DFT results

We ran GGA-PBEsol on ZrNbGa (space group I4/mmm) and found that its DOS near EF (about ±0.2 eV) is 0.808 states/eV per atom.
When ordered Hf0.25Zr0.75P (space group P-3m1) (P-3m1 order with 5% unlike pairs) is calculated with r²SCAN, the density ρ is 6.465 g/cc, the mean NN distance is 2.610 Å, the unit cell dimension a is 3.697 Å and the unit-cell edge length c is 25.00 Å.
When NiAg2 (space group C2/m) (at 16 GPa) is calculated with GGA-PBEsol, the net magnetic moment μ is 0.04 Bohr magnetons per atom.
When InSnBi (space group Pnma) is calculated with MACE-MPA-0 (machine-learned potential), the volume per atom is 30.1 Å³ per atom.
We ran mBEEF on Nb5B6 (space group Cmmm) (+0.5% uniaxial strain along [010]) and found that its DOS near EF (about ±0.4 eV) is 0.280 states/eV per atom.
When Y2Au5P2 (space group P4/mmm) is calculated with GGA-PBEsol, the DOS near EF (about ±0.2 eV) is 0.464 states/eV per atom.
We ran rSCAN on RhIn2 (space group Fm-3m) and found that its DOS near EF (about ±0.2 eV) is 0.494 states/eV per atom and its ⟨vF⟩ is 8.890 10⁵ m/s.
We ran LAK on Cr3Sn (space group Pm-3n) and found that its DOS near EF (about ±0.2 eV) is 0.944 states/eV per atom.
When W3Pt2Ni (space group P4/mmm) is calculated with GGA-PBEsol, the volume per atom is 14.4 Å³ per atom.
We ran r²SCAN on Mg3Sc2Co2 (space group C2/m) (-2.4% uniaxial strain along [001], other dimensions held) and found that its mean NN distance is 2.499 Å, its shortest Mg–neighbor distance in the first coordination shell is 2.605 Å and its longest Mg bond length in the first coordination shell is 3.315 Å.
When Sc5Co4Pd (space group P4/mmm) (-2% biaxial strain in the (001) plane) is calculated with N12, the DOS near EF (about ±0.2 eV) is 0.443 states/eV per atom and the average in-plane normal stress (+ tensile, − compressive) is -4.455 GPa.
We ran r²SCAN on LiAg2TaSe4 (space group I-4) and found that its volume per atom is 26.0 Å³ per atom.
When K2S5 (space group C2/m) is calculated with LDA (remark: without LO-TO splitting), the highest-frequency Γ mode without LO–TO splitting is 467 cm-1.
When Co4Ni4N (space group I4/mmm) (+1.2% uniaxial strain along [001]) is calculated with HSE, the calculated bandgap is 0.00 eV.
When FePd2Pt5 (space group I4/mmm) (at 1.5 GPa) is calculated with BEEF-vdW, the 589 nm reflectivity is 73.68 %, the index of refraction n for 589 nm light is 2.249, the Im(ñ) at 589 nm is 4.861, the index of refraction n for 193 nm light is 1.282 and the Im(ñ) at 193 nm is 1.495.
We ran CHGNet 0.3.0 (machine-learned potential) on PbFCl-type LaSF and found that its volume per atom is 19.2 Å³ per atom. Measurements on it find a volume of 18.96 Å³/atom (diffraction).